| compound | space group | case | functional | remark | result | experiment |
|---|---|---|---|---|---|---|
| SnZnCo₂ | Fm3̄m, cubic | - | DFT (r2SCAN) | - | net magnetic moment μ 0.30 μB/atom | - |
| SrBa₂SO₆ | Fm3̄m, cubic | at 1.5 GPa | DFT (r2SCAN) | - | atomic volume 13.5 Å³ per atom | - |
| A15 V3Ir | Pm-3n | +2.25% shear strain between [001] and [110] | hybrid DFT (HSE06) | - | calculated energy band gap 0.00 eV | unstrained V3Ir (A15, Pm-3n): band gap 0 eV (a metal, no gap) |
| Rb4Li4TeSe3 | I4mm | - | DFT (PBEsol) | - | B_0 22 GPa | - |
| Pb3SnS3Se | R3m | - | mBJ | doubtful | average electron effective mass 0.20 m_e | - |
| rutile GeO₂ | P4₂/mnm, tetragonal | - | PET-OMAD-S (machine-learned potential) | - | B_0 228 GPa | bulk modulus 257.6 GPa (rutile, ultrasonics) |
| Bi₂Ni₂LaBa | P3̄m1, trigonal | - | DFT (r2SCAN) | without LO-TO splitting | top zone-centre optical mode 184 cm⁻¹ | - |
| Co₅Nb | P6̄2m, hexagonal | on the lattice of MnCo5 | DFT (PBEsol) | - | ⟨d_NN⟩ 2.382 Å; avg. NN distance at the Nb site (12 neighbors) 2.472 Å | - |
| α-Sn | Fd3̄m, cubic | +1.6% uniaxial strain along [001] | rSCAN | - | electronic density of states near the Fermi level (within about 0.2 eV) 0.033 states/eV per atom | - |
| tetragonal zircon BiVO4 | I41/amd | +0.8% uniaxial strain along [100] | MACE-MPA-0 (machine-learned potential) | without LO-TO splitting | top zone-centre optical mode 861 cm⁻¹ | unstrained BiVO4 (I41/amd): highest zone-centre phonon 858 cm⁻¹ (Raman) |
| VAgCu₂Te₄ | P4̄2m, tetragonal | - | AM05 | - | atomic volume 27.5 Å³ per atom | - |
| SrAu2Zn2 | I4/mmm | - | MACE-MPA-0 (machine-learned potential) | - | heat of formation -0.52 eV per atom | - |
| GaScCa | P4/nmm, tetragonal | - | hybrid DFT (HSE06) | - | heat of formation -0.44 eV per atom | - |
| Mg₂SiO₄ | Cmc2₁, orthorhombic | -1.2% biaxial strain in the (001) plane | r2SCAN+D3(BJ) | - | calculated energy band gap 5.89 eV | unstrained Mg2SiO4 (forsterite, Pnma): band gap 8.7 eV (300 K, normal-incidence specular reflectance) |
| AlB₂P₂As | I4̄m2, tetragonal | +2% biaxial strain in the (001) plane | WC | - | calculated energy band gap 0.53 eV | - |
| InAl₃N₂PAs | P1, triclinic | - | DFT (r2SCAN) | - | atomic volume 16.2 Å³ per atom | - |
| Cd₄ZnBeS₆ | Cm, monoclinic | - | PET-OMAD-S+D3(BJ) (machine-learned potential) | - | B_0 72 GPa | - |
| ZnVCaF₆ | P312, trigonal | - | r2SCAN+D3(BJ) | - | calculated energy band gap 1.44 eV | - |
| PoO₂ | Fm3̄m, cubic | +1% biaxial strain in the (001) plane | DFT (r2SCAN) | - | E(ε) − E(0) 3.325 meV/atom; mean in-plane stress (negative in compression) 3.891 GPa | - |
| Hg₃Se₂Te | P3m1, trigonal | - | DFT (r2SCAN) | - | heat of formation -0.22 eV per atom | - |
| half-Heusler ScPtSb | F-43m | - | DFT (PBEsol) | - | VRH Poisson's ratio 0.297; longitudinal wave speed c_L in a polycrystal 4.627 km/s; transverse acoustic velocity v_T in polycrystalline form 2.487 km/s; Debye temperature from elastic constants 299.9 K | - |
| Ba2SrPbPt2O6 | Cm | +1.6% biaxial strain in the (010) plane | hybrid DFT (HSE06) | - | atomic volume 17.0 Å³ per atom | - |
| Ca2SnGeSe4 | P2/m | -1.5% biaxial strain in the (001) plane | hybrid DFT (HSE06) | - | atomic volume 25.5 Å³ per atom | - |
| RuLuNaH₆ | F4̄3m, cubic | +6.75% shear strain between [110] and [001] | DFT (PBEsol) | - | low-frequency dielectric constant 12.9 | - |
| Te₂SeSO₈ | Cm, monoclinic | +1% biaxial strain in the (010) plane | DFT (r2SCAN) | - | lowest optical-branch frequency at the BZ center (negative for an imaginary mode) -80.75 cm⁻¹; average electronic part of the relative permittivity 4.159; directionally averaged long-wavelength refractive index 2.039 | - |
| Ir₃Rh₃V₂ | P6̄m2, hexagonal | - | DFT (PBEsol) | - | electrical resistivity at 300 K 11.3 micro-ohm cm | - |
| Cs3TlF4 | R3m | - | r2SCAN-L | - | atomic volume 26.1 Å³ per atom | - |
| W4Rh | I4/mmm | - | MACE-MPA-0 (machine-learned potential) | - | B_0 273 GPa | - |
| Hg4SnSe3Te2 | R3m | - | DFT (r2SCAN) | doubtful | electronic density of states near the Fermi level (within about 0.2 eV) 0.312 states/eV per atom | - |
| ordered Mg₀.₄Cd₀.₂Zn₀.₄S | I4̄m2, tetragonal | -1.5% biaxial strain in the (001) plane | DFT (r2SCAN) | - | a-axis lattice constant 3.886 Å; unit cell dimension c 28.66 Å; ρ 3.469 g/cc; ⟨d_NN⟩ 2.397 Å; shortest bond length from Cd to its first coordination sphere 2.522 Å; longest Cd–neighbour distance in the first coordination sphere 2.522 Å | - |
| Ge₂N₂O | Cmc2₁, orthorhombic | +0.8% biaxial strain in the (001) plane | DFT (r2SCAN) | - | a-axis lattice constant 9.405 Å; cell length b 5.821 Å; unit cell dimension c 5.115 Å; ρ 4.489 g/cc; ⟨d_NN⟩ 1.786 Å; shortest bond length from Ge to its first coordination sphere 1.761 Å | Ge2N2O (Cmc21): a = 9.312, b = 5.755, c = 5.105 Å (time-of-flight neutron diffraction, on the paper's own axes) |
| Y2InAl | Amm2 | on the lattice of Y2InSn | DFT (PBEsol) | doubtful | mean magnitude of the group velocity on the Fermi surface 2.725 10⁵ m/s | - |